First-principles data

Compound & Space group & System & Theory & Remark & Result & expt. \\
\hline
Zr2GeSiO8 & I-4 & - & HSE06@PBE & - & computed direct gap E$_{g}$,dir 6.381 eV & - \\
rutile germanium dioxide & - & +2% biaxial (001) strain at constant perpendicular cell length & revPBE+D3 & - & computed direct gap E$_{g}$,dir 0.475 eV & unstrained GeO2 (rutile, P42/mnm): band gap 4.68 eV (10 K, optical absorption) \\
rhombohedral GaTlCo$_{4}$Fe$_{2}$ & R$\bar{3}$m & - & PBEsol & - & largest atomic spin magnetic moment 2.796 μB & - \\
orthorhombic VHf$_{2}$N$_{3}$ & Immm & collinear AFM, moments changing sign from one (001) plane to the next & PBEsol & - & volume per atom 10.6 A^3/atom & - \\
monoclinic Ga$_{3}$In$_{2}$P$_{2}$As$_{3}$ & Cm & - & MACE-MPA-0 (machine-learned potential) & - & lowest zone-centre optic mode frequency (negative when imaginary) 55.60 cm-1 & - \\
rhombohedral lanthanum scandate & R$\bar{3}$c & lattice fixed to that of LaLuO$_{3}$ & PBE & - & hole conductivity effective mass (directional harmonic mean) 0.881 m₀ & - \\
triclinic WZrO$_{5}$ & P1 & - & PBE0 & doubtful: it includes the strain energy of another functional's geometry & ΔE relative to the Amm2 configuration -44.70 meV atom⁻¹ & - \\
cubic palladium ditelluride & Pa$\bar{3}$ & - & mBJ & - & computed E$_{g}$ 0.00 eV & PdTe2 (C6, P-3m1): band gap 0 eV (a metal, no gap) \\